Computed values

Measurements on CrVO4 (orthorhombic CrVO4-type (phase III), Cmcm) find a bulk modulus of 63 GPa (300 K, high-pressure powder XRD). At the r²SCAN+U level, CrVO4 (Cc) shows a B_0 of 145 GPa.
According to r²SCAN, LuAuO2 (R-3m) has a B_0 of 134 GPa.
At the r²SCAN level, Mn1 Ni2 S3 (P63/mmc, #194) shows a B_0 of 99 GPa.
At the r²SCAN+U level, Cr12 O17 S1 (C2, #5) shows a B_0 of 218 GPa.
According to r²SCAN, RaPo (P63/mmc) has a B_0 of 25 GPa.
At the r²SCAN+U level, 2H-CuInO2 shows a B_0 of 139 GPa.
At the r²SCAN+rVV10 level, Hf1 Pb1 S3 (Pnma, #62) shows a B_0 of 86 GPa.
At the r²SCAN level, V6Si5 (Ibam) shows a B_0 of 179 GPa.
At the r²SCAN+U level, O4 Tl2 V1 (P-3m1, #164) shows a B_0 of 55 GPa.
At the r²SCAN level, GeSi2O6 (P32) shows a B_0 of 42 GPa.
Measurements on FeB4 (Pnnm) find a bulk modulus of 252 GPa (orthorhombic Pnnm, 300 K, single crystal X-ray diffraction in diamond anvil cell). At the r²SCAN level, orthorhombic FeB4 shows a B_0 of 283 GPa.
At the r²SCAN+rVV10 level, Li2In4AlAs3Se4 (I-4m2) shows a B_0 of 46 GPa.